Computed values

At the GGA-PBEsol level, MnS2 [Pa-3] (-2.25% uniaxial strain along [111]) shows a volume of 13.3 Å³ per atom.
When GdB6 (Pm-3m) is measured, the volume is 9.93 Å³/atom (diffraction). According to r²SCAN, gadolinium hexaboride [Pm-3m] has a volume of 9.8 Å³ per atom.
At the GGA-PBEsol level, Co3Ir2Si10 [R-3m] (biaxial ε_∥ = -2.4%, (010) plane) shows a volume of 13.2 Å³ per atom.
According to GGA-PBEsol, La2NiSiO6 [P4/mmm] (under 9 GPa) (remark: not the ground state) has a volume of 10.3 Å³ per atom.
At the PET-MAD-S 1.6 (machine-learned potential) level, CsLaSeTe [Pmm2] shows a volume of 52.6 Å³ per atom.
According to rigid-ion Morse (force field), CrAl3O6 [R3] (under 3 GPa) has a volume of 8.6 Å³ per atom.
At the GGA-PBEsol level, KLiMn2O4 [Pmm2] shows a volume of 12.1 Å³ per atom.
In experiments on LaN (Fm-3m), the volume is 18.50 Å³/atom (diffraction). According to PET-MAD-S 1.6 (machine-learned potential), rock-salt LaN [Fm-3m] has a volume of 17.9 Å³ per atom.
In experiments on WS2 (R3m), the volume is 17.74 Å³/atom (diffraction). According to DFT-LDA, WS2 [Pnma] has a volume of 17.6 Å³ per atom.
At the r²SCAN level, SnGe2O6 [C222] shows a volume of 18.4 Å³ per atom.
When Mo6SnS8 (R-3) is measured, the volume is 18.39 Å³/atom (diffraction). According to GGA-PBEsol, Mo6SnS8 Chevrel phase has a volume of 17.9 Å³ per atom.
According to LDA+U, MoCrO6 [Pm] (remark: doubtful: it relaxed to a cell whose proportions differ from the given one's by over 8%) has a volume of 13.8 Å³ per atom.
At the GGA-PBE level, Ti4TaGa4Al [C2/m] (uniaxially strained by +2% along [001]) shows a volume of 16.2 Å³ per atom.
In the lab, AgZn (Pm-3m) shows a volume of 15.72 Å³/atom (diffraction). At the GGA-PBEsol level, AgZn [P4/mmm] shows a volume of 15.1 Å³ per atom.
At the r²SCAN level, Ga2Al2SbPAs2 [Fmm2] shows a volume of 23.6 Å³ per atom.
According to GGA-PBE, LuCoSi3 [Cmmm] has a volume of 15.9 Å³ per atom.